DFT results

We ran GFN1-xTB (tight binding) on Ge7C (P3m1) and found that its atomic volume is 21.5 Å^3/atom.
We ran SevenNet-l3i5 (machine-learned potential) on Nb2TiRuO8 (P2/m) and found that its atomic volume is 11.6 Å^3/atom.
We ran AM05 on TaNbP4 (Cm) ([100] axis strained uniaxially by +2.4%) and found that its atomic volume is 15.7 Å^3/atom.
We ran PET-OMAD-S (machine-learned potential) on B3Bi3N8 (P-6) and found that its atomic volume is 11.5 Å^3/atom.
We ran DFT-r2SCAN on Sn4GeSi7 (Cm) and found that its atomic volume is 24.9 Å^3/atom.
We ran MACE-MPA-0+D3(BJ) (machine-learned potential) on Mg2Cd2CaZnO6 (Cm) and found that its atomic volume is 14.3 Å^3/atom.
We ran BLYP on tetragonal barium titanium oxide (P4mm) (under biaxial strain of -2% in the (110) plane) (remark: doubtful: it relaxed to a cell whose proportions differ from the given one's by over 8%) and found that its atomic volume is 14.0 Å^3/atom. In the lab, unstrained BaTiO3 (P4mm) shows a volume of 12.86 Å³/atom (diffraction).
We ran DFT-PBEsol on Ga4P3As (Pm) and found that its atomic volume is 20.7 Å^3/atom.
When magnesium germanium nitride (MgGeN2) (R3m) (under biaxial strain of -1% in the (0001) plane) is calculated with LAK, the atomic volume is 11.9 Å^3/atom.
When AgAsS (Pnma) is calculated with WC, the atomic volume is 23.2 Å^3/atom.
We ran DFT-PBE on IrPtAl2 (P4/mmm) (+2% biaxial strain in the (001) plane) and found that its atomic volume is 14.4 Å^3/atom.
When MnCu5 (P2/m) is calculated with DFT-PBE, the atomic volume is 12.3 Å^3/atom.
When TaZrCN (Pmm2) (at p = 4 GPa) is calculated with DFT-PBE, the atomic volume is 11.9 Å^3/atom.
When LaGaAs (I-4m2) (under biaxial strain of -2% in the (100) plane) is calculated with PBE+D3(BJ), the atomic volume is 23.0 Å^3/atom.
When Zr2SiGeTe8 (Pmmm) is calculated with DFT-PBEsol, the atomic volume is 30.3 Å^3/atom.
When InGa2P3 (Imm2) is calculated with PET-MAD-S 1.6 (machine-learned potential), the atomic volume is 21.9 Å^3/atom.